Computed values

| Formula | Space group | System | expt. | Method | Remark | Calculated VBM–CBM gap [eV] |
|---|---|---|---|---|---|---|
| CdZnTe2 | R3m, no. 160 | - | - | HSE06+D3(BJ) | - | 1.45 |
| TaN | P-6m2, no. 187 | (11-20) slab, 7.3 Å thin film | bulk TaN (ε, hexagonal, P-62m): band gap = 0 eV (a metal, no gap) | GGA-PBE | - | 0.00 |
| Y2Sc6AlInN10 | P1 | - | - | HSE | - | 1.51 |
| Si2CGe | Pmn2_1, no. 31 | (1 0 0) slab, 4.9 Å thin film | - | GGA-PBE | - | 0.00 |
| quartz (SiO2) | P3_221, no. 154 | (0001) slab, 9.1 Å thin film | bulk SiO2 (quartz, P3121): band gap = 9.0 eV (approximate) | HSE06@PBE | - | 5.64 |
| LiAg3Pd2H4 | Amm2 | - | - | r²SCAN | - | 0.00 |
| As4P3I3 | Cm, no. 8 | sheet, 4 layers thick | - | RPBE+D3 | - | 0.00 |
| beta-Ge3N4 | P6_3/m, no. 176 | (0001) slab, 4.7 Å thin film | - | GGA-PBE | - | 0.34 |
| TaMo2SnSe6S2 | P-6m2, no. 187 | - | - | GGA-PBE | - | 0.00 |
| Li4H3O3Br | P21/m | - | - | GGA-PBEsol | - | 4.54 |
| TaNbCN | Cm | - | - | GGA-PBE | - | 0.00 |
| InGaS3 | R32 | - | InGaS3 (P61): band gap = 2.73 eV (imaging spectroscopic ellipsometry) | GGA-PBE | - | 0.16 |
| ScAl3N4 | Pm-3m, no. 221 | - | - | HSE | - | 3.43 |
| Zn2SeS | P-4m2 | - | - | rev-vdW-DF2 | - | 1.32 |
| CdCo2O4 spinel | - | - | - | HSE | - | 3.65 |
| CuAl3 | R-3m | (11-20) surface, 8.5 Å film | - | GGA-PBE | - | 0.00 |
| PbGeCSi | R3m, no. 160 | (11-20) slab, 7.7 Å thin film | - | GGA-PBE | - | 0.00 |
| Bi3SbTe6 | Pm, no. 6 | - | - | HSE06@PBE | - | 0.46 |
| thenardite (Na2SO4) | - | (0 0 1) slab, 15.6 Å thin film | - | HSE06@PBE | - | 6.49 |
| scheelite-type PbWO4 | I41/a | - | band gap = 3.9 eV (scheelite) | GW (G₀W₀@PBEsol) | - | 4.70 |
| Sc3AlN4 | R-3m, no. 166 | (11-20) slab, 4.7 Å thin film | - | GGA-PBE | doubtful: the gap is so narrow that the bands may be crossed or inverted | 0.10 |
| corundum-type In2O3 | R-3c, no. 167 | (0001) slab, 4.9 Å thin film | bulk In2O3 (corundum type, R-3c): band gap = 3.0 eV (approximate) | HSE06@PBE | - | 2.60 |
| Pb2SO5 | C2/m, no. 12 | - | - | PBE0@PBE | - | 5.17 |
| Rb2O | R-3m, no. 166 | (10-11) slab, 18.2 Å thin film | - | r²SCAN | - | 0.48 |
| Na3As-type Li3P | - | (10-10) slab, 10.9 Å thin film | - | HSE | - | 0.87 |
| LiCoO2 | P6_3mc, no. 186 | - | - | revTPSS | - | 1.32 |
| orthorhombic MgSiN2 | Pna21 | - | band gap = 5.6 eV (wurtzite-type superstructure, orthorhombic, powder, X-ray absorption and emission spectroscopy) | rev-vdW-DF2 | - | 4.14 |
| Cd3SSeTe | P3m1, no. 156 | (11-20) slab, 6.5 Å thin film | - | revPBE | - | 1.85 |
| Cs3RbCl2Br2 | I4/mmm, no. 139 | - | - | GGA-PBE | - | 4.43 |
| In2GaN3 | Cmc2_1, no. 36 | (1 0 0) slab, 5.2 Å thin film | - | DFT-LDA | - | 0.23 |
| V2ClF2Br3 | - | sheet | - | GGA-PBE | - | 0.00 |
| PbZnSeTe | R3m, no. 160 | sheet, 1-layer-thick film | - | PBE+D3(BJ) | - | 1.24 |